DFT results

Al<sub>3</sub>GaSb<sub>4</sub> (P-43m) by PET-OMAD-S (machine-learned potential) -> bulk modulus K 47 GPa
diamond cubic silicon by WC -> bulk modulus K 91 GPa; vs experiment: bulk modulus = 99 GPa (experimental reference value)
MgZnSe<sub>2</sub> (R-3m) by MACE-MPA-0 (machine-learned potential) -> bulk modulus K 67 GPa
Cd<sub>2</sub>Al<sub>5</sub> (I4/mmm) by GGA-PBEsol -> bulk modulus K 72 GPa
bcc Fe (Im-3m) by GGA-PBEsol -> bulk modulus K 226 GPa; vs experiment: bulk modulus = 170 GPa (293 K)
B<sub>2</sub>PN (P-4m2) by PET-OMAD-S (machine-learned potential) -> bulk modulus K 224 GPa
Fe<sub>2</sub>CoNi<sub>2</sub> (I4/mmm) by MACE-MPA-0 (machine-learned potential) -> bulk modulus K 160 GPa
InGaP<sub>2</sub> (Cm) by GFN1-xTB (tight binding) -> bulk modulus K 72 GPa
GaB<sub>2</sub>P<sub>3</sub> (Cmc2<sub>1</sub>) by GGA-PBE -> bulk modulus K 122 GPa
FeNi<sub>3</sub>B<sub>2</sub> (Fmm2) by PET-OMat-S (machine-learned potential) (remark: not the ground state) -> bulk modulus K 245 GPa
zincblende gallium nitride (F-43m) by r²SCAN -> bulk modulus K 197 GPa; vs experiment: GaN (wurtzite, P63mc): bulk modulus = 195 GPa
GeSiP2 (Cm) by PBE+D3(BJ) -> bulk modulus K 40 GPa
TiVGe4 (F222) by SevenNet-l3i5 (machine-learned potential) -> bulk modulus K 113 GPa
SnGe (F-43m) by GGA-PBEsol -> bulk modulus K 52 GPa
Cd<sub>3</sub>Hg<sub>3</sub>S<sub>2</sub>Se<sub>4</sub> (P3m1) by PET-OMat-S (machine-learned potential) -> bulk modulus K 45 GPa
Hf<sub>3</sub>Ge<sub>3</sub>N<sub>8</sub> (Imm2) by MACE-MPA-0 (machine-learned potential) -> bulk modulus K 168 GPa
HfTiN<sub>2</sub> (Pmmn) by MACE-MPA-0 (machine-learned potential) -> bulk modulus K 260 GPa
MoPI (P6<sub>3</sub>mc) by LDA -> bulk modulus K 74 GPa
HfTiVN<sub>3</sub> (P3m1) by PET-OMat-S (machine-learned potential) -> bulk modulus K 238 GPa
In<sub>2</sub>TeSe (R3m) by LDA -> bulk modulus K 27 GPa
zincblende gallium phosphide by GGA-PBE -> bulk modulus K 75 GPa; vs experiment: bulk modulus = 88.7 GPa
LuInAl<sub>2</sub>O<sub>6</sub> (R3) by GGA-PBEsol -> bulk modulus K 171 GPa
NiPtAl<sub>14</sub> (Cmmm) by PET-OMat-S (machine-learned potential) -> bulk modulus K 96 GPa
FeCo<sub>2</sub>Ni (P4/mmm) by PET-OMat-S (machine-learned potential) -> bulk modulus K 174 GPa